Calculated properties

## Ga6P2As3Sb [P3m1]
DFT-LDA results
mean density of states in a window of roughly ±0.4 eV centred on E_F: 0.424 states/eV per atom

## diamond cubic Si
optB88-vdW results
remark: without LO-TO splitting
highest-frequency Γ mode without LO–TO splitting: 499 cm^-1
experimental value: highest zone-centre phonon 520 cm⁻¹ (Raman scattering)

## rock-salt SrS
SevenNet-l3i5 (machine-learned potential) results
G_Hill: 26.32 GPa
aggregate Young's modulus Y (VRH): 66.70 GPa
single-crystal elastic constant C11: 97.84 GPa
single-crystal elastic constant C12: 22.66 GPa
single-crystal elastic constant C44: 20.67 GPa
Poisson's ratio (Voigt–Reuss–Hill average): 0.267

## YPt2InAs [P4/nmm]
PET-MAD-S 1.6 (machine-learned potential) results
average volume per atom: 20.8 A^3/atom

## HfZrO4 [P-4m2], -3% uniaxial strain along [001], other dimensions held
PW91 results
calculated E_g (direct): 4.122 eV

## Mn2Fe3 [Fmmm], +2.4% uniaxial strain along [010]
GGA-PBEsol results
mean density of states in a window of roughly ±0.2 eV centred on E_F: 1.321 states/eV per atom
spin polarisation near the Fermi level: 48.82 %
largest local magnetic moment (spin contribution): 2.244 μ_B
energy difference ΔE with respect to the unstrained lattice: 5.369 meV per atom
axial stress under uniaxial loading (tensile positive): 6.714 GPa

## ordered Mg0.5Cd0.25Hg0.25Te [Cm], (001) in-plane biaxial strain of -0.75%
GGA-PBEsol results
average electron effective mass: 0.10 m_e

## ordered W0.25Mo0.75N [P-6m2]
GGA-PBE results
calculated E_g: 0.00 eV

## YTaO4 [P-4m2]
GGA-PBEsol results
formation enthalpy: -3.16 eV per atom
experimental value: YTaO4 (M' monoclinic, P2/c): formation enthalpy -2067 kJ/mol (powder, 298 K, oxide melt solution calorimetry with literature oxide enthalpies)

## Ga7P4Sb3 [Cm], Cm order with 52% unlike pairs
PET-OMAD-S+D3(BJ) (machine-learned potential) results
formation enthalpy: -0.20 eV per atom

## NbTi3O8 [C222], +3% shear strain between [100] and [010]
GGA-PBE results
calculated E_g: 0.00 eV

## Mg2SnSiN4 [I-4], +1.5% uniaxial strain along [100]
PET-OMat-S+D3(BJ) (machine-learned potential) results
min. optical phonon freq. at Γ (imag. as negative): 223.0 cm^-1